First-principles data

C16H8F6O6S2 (P-1), under 0.5 GPa by DD-r2SCANH => theoretical minimum direct band gap 4.101 eV
LiYbAg2Sb2 (P-3m1), +1.5% biaxial strain in the (0001) plane by r2SCAN => lattice constant a 4.658 Å, cell length c 7.207 Å, calculated density 7.838 g/cm³, mean nearest-neighbour distance 2.889 Å, shortest Li nearest-neighbour distance 2.893 Å, maximum first-shell bond length around lithium 2.893 Å
Ga6BAs7 (R3m) by HSE06 => theoretical band gap 0.6 eV
NbZr2B4 (Immm) by WC => density of states N(E) averaged over approximately EF ± 0.2 eV 0.398 states/eV per atom
PbAg8 (I4/mmm) by r2SCAN => lattice constant a 8.910 Å, cell length c 4.184 Å, calculated density 10.70 g/cm³, mean nearest-neighbour distance 2.874 Å
ZnHg2SeTe2 (P3m1), under 4 GPa by r2SCANh => theoretical band gap 0.3 eV
Zn2NiIr2OsTa2 (P-4m2) by PET-OMat-S (machine-learned potential) (remark: doubtful: it relaxed to a cell whose proportions differ from the given one's by over 8%) => elastic stiffness constant C44 115.3 GPa, Voigt-Reuss-Hill Poisson ratio ν_VRH 0.352, longitudinal sound speed in the polycrystalline material 4.559 km/s, transverse wave speed cT in a polycrystalline solid 2.180 km/s, Debye temperature (elastic) 297.4 K
copper germanium selenide (Cu2GeSe3) (Cc) by HSE06 => theoretical band gap 0.4 eV [observed: band gap = 0.81 eV (300 K, optical absorption edge)]
Sn2GeSi5 (P1) by PBEsol => longitudinal sound speed in the polycrystalline material 5.740 km/s, transverse wave speed cT in a polycrystalline solid 3.333 km/s, Debye temperature (elastic) 383.6 K
NbCoMnSi2 (I-4m2) by LDA (remark: not the ground state; doubtful) => E_f -0.4 eV per atom
Pd6Pt2Fe (C2/m), applied [001]–[010] shear of +1.5% by vdW-DF2 => net magnetization 0.5 Bohr magnetons per atom
cinnabar-type mercuric selenide (P3221), applied [11-20]–[1-100] shear of +2.4% by rev-vdW-DF2 (remark: doubtful: two programs disagree under rev-vdW-DF2) => theoretical band gap 0.6 eV [observed: unstrained HgSe (F-43m): band gap = 0.0 eV (zero-gap material)]
Fe2ZnSi (P4/mmm) by PBEsol => density of states N(E) averaged over approximately EF ± 0.2 eV 0.901 states/eV per atom, Fermi-surface average of vF 2.805 10⁵ m/s, degree of spin polarisation around EF -66.30 %, G_Hill 105.2 GPa, Hill-averaged Young's modulus 269.6 GPa, elastic stiffness constant C11 302.7 GPa
Ta3WS7Te (Pm) by rev-vdW-DF2 => density of states N(E) averaged over approximately EF ± 0.4 eV 0.586 states/eV per atom
Sn2FeLiO6 (R3), moments aligned in the same direction by SCAN+rVV10 => average volume per atom 11 A^3/atom
PtCoLaSi2 (P4/nmm) by HSE03 => theoretical band gap 0.0 eV
In3S4 (Cmmm), uniaxially strained by -1% along [010] by PET-MAD-S 1.6 (machine-learned potential) => strain energy per atom 0.773 meV per atom, uniaxial stress (tension positive) -1.104 GPa
V5Ru4Co (P4/mmm) by PET-OMat-S (machine-learned potential) => minimum optical phonon frequency ω_min at the Γ point (imaginary modes negative) 66.71 cm-1
TaCoRh6 (P4/mmm) by HSE06 => net magnetization 0.4 Bohr magnetons per atom
BiInAu2Pt (P3m1) by r2SCAN => average volume per atom 25 A^3/atom
Al4Co3Pt (P4/mmm), uniaxially strained by +1.5% along [110] by LDA => average volume per atom 12 A^3/atom
Sn2FeZr4Hf2 (Amm2) by r2SCAN => E_f -0.3 eV per atom
HT-PtTiGe, biaxially strained by -1.5% in the (001) plane by PET-OMat-S (machine-learned potential) => average volume per atom 16 A^3/atom
Hf3Ge2 (P4/mbm), +6.75% shear strain between [001] and [110] by rev-vdW-DF2 => density of states N(E) averaged over approximately EF ± 0.2 eV 0.714 states/eV per atom